Computed values

LDA run on Ni2RhTa in Amm2, no. 38, v_Rh^{0}, 32 atoms per supercell finished: electronic DOS in a window of about ±0.4 eV centered on the Fermi energy = 0.512 states/eV per atom
MS-PBEl run on Ag4CaP2 in Cmmm, no. 65, Si_P, x_Si = 8.33% finished: electronic DOS in a window of about ±0.4 eV centered on the Fermi energy = 0.241 states/eV per atom
HSE12 run on CsRbTe3 in Cmc21, (110) surface, 20.5 Å film finished: VBM depth below vacuum = 4.54 eV
MACE-MPA-0 (machine-learned potential) run on Al2Cu4Ni in R3m, no. 160, (11-20) slab, 4.0 Å thick layer finished: specific surface energy = 1.36 J/m²
HISS+SOC run on Mg2ZnSSe2 in Cmc21, (100) surface, 18.5 Å film finished: VBM depth below vacuum = 6.98 eV
HSE06 run on Al4RhYGe2 in R-3m, no. 166, Co_Rh, on 1 of 4 sublattice sites finished: electronic DOS in a window of about ±0.4 eV centered on the Fermi energy = 0.215 states/eV per atom
PBEsol run on Na2CN2 in C2/m, (010) surface, 9.9 Å film finished: theoretical E_gap = 2.95 eV
HSE06 run on TiCu2Rb2Te4 in C222, no. 21, Sb_Te, on 1 of 16 sublattice sites finished: lattice parameter along the a axis = 6.208 Å, cell parameter along the b axis = 14.76 Å, unit-cell parameter c = 6.204 Å, mean distance between the dopant and its 3 nearest neighbours = 2.617 Å, volume change per atom = -0.016 %
HSE06 run on SnZn2Se4 in I-4, no. 82, In_Sn, on 1 of 5 sublattice sites (remark: doubtful: it includes the strain energy of another functional's geometry) finished: substitutional energy = 0.73 eV
HSE06 run on CuRh3 in P-6m2, no. 187, (11-20) slab, 8.0 Å thick layer finished: theoretical E_gap = 0.00 eV
r2SCAN run on Nb3Hf2C2N3 in C2/m, no. 12, (100) slab, 4.6 Å thick layer finished: specific surface energy = 3.81 J/m²
r2SCAN run on CdTe in Pbca, no. 61 finished: theoretical minimum direct energy gap = 1.304 eV; vs expt.: CdTe (zinc blende, F-43m): band gap = 1.5 eV
PBEsol run on Hf5N2 in P-1, no. 2, Bi_Hf (site 3 of 3), on 1 of 20 sublattice sites finished: substitutional energy = 3.54 eV
optB86b-vdW run on wolframite-type WMgO4 in P2/c, no. 13, Rh_W, on 1 of 8 sublattice sites finished: M_tot per cell = 3 Bohr magnetons, largest atomic spin magnetic moment = 1.244 Bohr magnetons
PET-MAD-S 1.6+D3(BJ) (machine-learned potential) run on ordered HfS0.2Se1.6Te0.2 in Cm, no. 8, sheet, 1-layer finished: cleavage energy E_cl = 0.34 J/m²
PBEsol run on ordered Mg0.5Zn0.5Sn2O3, Mg_Sn^{0} (site 3 of 4) in a sheet, 36-atom cell, chemical potentials of the pure elements finished: defect formation enthalpy ΔH_f = -2.11 eV
HSE06 run on BiY3O7 in P-1, no. 2, Hf_Bi (site 2 of 2), on 1 of 4 sublattice sites finished: lattice parameter along the a axis = 6.456 Å, cell parameter along the b axis = 6.489 Å, unit-cell parameter c = 7.598 Å, mean distance between the dopant and its 6 nearest neighbours = 2.087 Å, volume change per atom = -0.716 %
HSE06 run on AuAg4In in C2/m, (100) surface, 17.3 Å film finished: theoretical E_gap = 0.00 eV
PBEsol run on KCsSiF6 in F-43m, no. 216 finished: bulk modulus B = 19 GPa
HSEsol run on RuW2Ta3 in P4/mmm, no. 123, (110) slab, 6.8 Å thick layer finished: electronic DOS in a window of about ±0.2 eV centered on the Fermi energy = 0.699 states/eV per atom
PBEsol run on Ba2MgB2S6 in C2/m finished: Debye temperature (elastic) = 260.3 K
r2SCAN run on PtMg2Sr in R3m, no. 160, In_Mg (site 2 of 2), x_In = 6.25% finished: electronic DOS in a window of about ±0.4 eV centered on the Fermi energy = 0.532 states/eV per atom
r2SCAN run on Ni5As in C2/m, no. 12, Sb_As, on 1 of 6 sublattice sites finished: lattice parameter along the a axis = 5.072 Å, cell parameter along the b axis = 6.887 Å, unit-cell parameter c = 7.643 Å, mean distance between the dopant and its 8 nearest neighbours = 2.510 Å, volume change per atom = 0.852 %
HSE06 run on AlBa2Te4 in P21/m, no. 11, v_Al^{0}, 28-atom cell, chemical potentials of the pure elements (remark: doubtful: it includes the strain energy of another functional's geometry) finished: defect formation enthalpy ΔH_f = 4.20 eV
LDA run on Mo6SnSe8 in R-3, Sb substituting for Sn, 1 in 4 (remark: doubtful: it includes the strain energy of another functional's geometry) finished: substitutional energy = 0.61 eV
SCAN+rVV10 run on PtF4 in I41md finished: enthalpy of formation = -1.48 eV atom⁻¹; vs expt.: PtF4 (Fdd2): formation enthalpy = -681.2 kJ/mol (at 298 K, by solution calorimetry)
HSEsol run on Zn2CdTe3 in Cmc21, no. 36, (100) slab, 6.6 Å thick layer finished: theoretical E_gap = 2.91 eV
vdW-DF-cx run on Sn4CoFe in I422, no. 97, Sn_Fe^{0}, 24-atom cell, chemical potentials of the pure elements (remark: doubtful: it includes the strain energy of another functional's geometry) finished: defect formation enthalpy ΔH_f = 1.50 eV
optB88-vdW run on Ir2TaScCa in I-4m2, no. 119 finished: electronic DOS in a window of about ±0.2 eV centered on the Fermi energy = 0.712 states/eV per atom
r2SCAN run on Zn2PbCs2S4 in C2/m, no. 12 finished: theoretical minimum direct energy gap = 2.169 eV
r2SCAN run on Eu2H3Br in P-3m1, no. 164, (11-20) slab, 4.0 Å thick layer finished: EA = 1.83 eV
r2SCAN+rVV10 run on Sb6STe8 in Cm, no. 8, sheet, 1-layer (remark: doubtful) finished: EA = 4.37 eV